Simulation summary

When CuFe2O4 (spinel, Fd-3m) is measured, the saturation moment per atom is 0.186 μB (from saturation magnetisation). r2SCAN gives inverse spinel CuFe2O4 in Imma a total magnetic moment per atom of 0.1 μ_B/atom.

SCAN predicts that honeycomb lithium iridate (remark: in its own antiferromagnetic order) has a total magnetic moment per atom of 0.0 μ_B/atom.

r2SCAN+rVV10 predicts that chromous chloride in Pnnm (remark: in its own antiferromagnetic order) has a total magnetic moment per atom of 0.0 μ_B/atom.

Experimentally, GdPt (Pnma) has a net moment of 3.35 μB/atom (at 4.2 K, from the spontaneous magnetisation). revPBE gives GdPt in Pnma a total magnetic moment per atom of 3.6 μ_B/atom.

revPBE+D3 gives Na2Ti2Sb2O in I4/mmm (remark: in its own antiferromagnetic order) a total magnetic moment per atom of 0.0 μ_B/atom.

optB88-vdW gives uranium trisilicide in Pm-3m a total magnetic moment per atom of 0.0 μ_B/atom.

AM05 gives CeCoIn5 in P4/mmm a total magnetic moment per atom of 0.0 μ_B/atom.

HSE06+D3 gives CdCl2-type NiI2 in R-3m (remark: in its own antiferromagnetic order) a total magnetic moment per atom of 0.0 μ_B/atom.

r2SCAN+D4 gives scheelite-type europium(II) tungstate a total magnetic moment per atom of 1.2 μ_B/atom.

vdW-DF2 predicts that gillespite I (BaFeSi4O10) (remark: in its own antiferromagnetic order) has a total magnetic moment per atom of 0.0 μ_B/atom.

Experimentally, CrPt3 (Pm-3m) has a saturation moment per atom of 0.545 μB (Cu3Au type, 0 K, ordered state). r2SCANh gives L12 CrPt3 (remark: in its own antiferromagnetic order) a total magnetic moment per atom of 0.0 μ_B/atom.

As measured, EuRu4Sb12 (Im-3) has a saturation moment per atom of 0.365 μB (filled skutterudite, polycrystal, 2.1 K, saturated above 1 T). HSE06+D3 gives EuRu4Sb12 in Im-3 a total magnetic moment per atom of 0.4 μ_B/atom.

When Eu3Fe5O12 (Ia-3d) is measured, the saturation moment per atom is 0.139 μB (garnet). revPBE+D3 predicts that europium iron garnet in Ia-3d has a total magnetic moment per atom of 0.7 μ_B/atom.

vdW-DF2 predicts that Sc5Sn3 in P6_3/mcm has a total magnetic moment per atom of 0.0 μ_B/atom.

vdW-DF3-opt2 predicts that Fe4O5 in Cmcm has a total magnetic moment per atom of 0.0 μ_B/atom.

AM05 gives cubic nickel monoxide (remark: in its own antiferromagnetic order) a total magnetic moment per atom of 0.0 μ_B/atom.

rVV10 predicts that perovskite gadolinium manganite (remark: in its own antiferromagnetic order) has a total magnetic moment per atom of 0.0 μ_B/atom.

HSE06 gives LuNi2B2C in I4/mmm a total magnetic moment per atom of 0.1 μ_B/atom.

SCAN predicts that CeMoO4Cl in Pc has a total magnetic moment per atom of 0.1 μ_B/atom.

optB86b-vdW gives V2GeC in P63/mmc a total magnetic moment per atom of 0.0 μ_B/atom.

In experiments on Tb (P63/mmc), the saturation moment per atom is 9.25 μB. LDA predicts that hexagonal close-packed terbium metal (remark: 4f moments left out) has a total magnetic moment per atom of 0.0 μ_B/atom.

vdW-DF-cx gives D8₈ Mn5Si3 a total magnetic moment per atom of 0.2 μ_B/atom.

PBE0 predicts that sodium iridate in C2/m has a total magnetic moment per atom of 0.2 μ_B/atom.

HSE06+D3 gives Mo2N in I41/amd a total magnetic moment per atom of 0.0 μ_B/atom.